Computed values

[HSE06] CdIn2SiO6 [R3, no. 146]: lattice constant a = 5.295 angstrom, c lattice constant = 14.10 angstrom, mass per unit volume = 6.783 g/cm^3, mean nearest-neighbor separation = 1.910 angstrom, average distance between In and its 6 nearest neighbours = 2.179 angstrom
[LDA] La4C4SO3 [Cm, no. 8] (remark: doubtful: it includes the strain energy of another functional's geometry): LaCO–LaCS mixing energy (C2/m endmembers as reference) = 103.6 meV atom⁻¹
[B3LYP] Ba3S2Se [P-3m1, no. 164]: calculated min. direct gap = 3.591 eV
[r2SCAN] CaCu2GaAl [I-4m2, no. 119]: product of resistivity and electron mean free path along the c direction = 12.45 10⁻¹⁶ Ω m²
[rVV10] Sr2MnI6 [P-31m]: bulk modulus B0 = 16 GPa
[r²SCAN+D3(BJ)] ZrPt2S5Se [P3m1, no. 156]: lowest q = 0 optical phonon frequency ν_opt (minus sign if imaginary) = 27.68 1/cm
[HSE06] LiAgCdSiSe3Te [P1]: formation energy = -0.64 eV per atom
[PBEsol] Ga2AlB2P5 [R3m, no. 160]: bulk modulus B0 = 104 GPa
[PBE0] monoclinic Cu2SiS3, uniaxial ε_[001] = +3.6%, ε⊥ = 0: calculated energy band gap = 2.89 eV [experiment: unstrained Cu2SiS3 (Cc): band gap = 2.56 eV (powder)]
[PBEsol] SrCuO2 [Cmcm, no. 63], -2% (010) biaxial strain (remark: doubtful: a missing or small moment may come from starting with too little spin, or none): DOS near EF (about ±0.2 eV) = 0.173 states/eV per atom
[HSE06] ordered Sr0.75Ca0.25Br2 [I4/mmm, no. 139], uniaxial strain ∥ [001]: +3%: lowest q = 0 optical phonon frequency ν_opt (minus sign if imaginary) = -31.17 1/cm
[PBEsol] AgCuSc2Se4 [I-42m, no. 121], uniaxial strain ∥ [001]: -0.75%: volume = 24.9 Å^3/atom